Computed values

In experiments on SrNb2O6 (P21/c), the volume is 13.18 Å³/atom (diffraction).
Task: estimate the DFT (LDA) result for SrNb2O6 (space group P-31m).
Answer: mean atomic volume 13.6 Å3/atom

Task: estimate the WC result for MoFe4 (space group I4/mmm, No. 139).
Answer: magnetic moment 1.76 μB per atom

Q: What does optB88-vdW give for Rh2Zn4GeSi (space group P-6m2, No. 187)?
A: The density of states within about 0.2 eV of the Fermi energy is 0.195 states/eV per atom.

Q: What does DFT (r2SCAN) give for Cd at the In position (site 1 of 2) in In2Ga3Al3P8 (space group Pm, No. 6) (1 out of 4)?
A: The unit-cell parameter a is 6.847 Å, the unit-cell parameter b is 3.902 Å, the lattice constant c is 13.12 Å, the ⟨dNN⟩ (dopant site, 4-fold coordination) is 2.519 Å and the relative change in volume per atom is -0.239 %.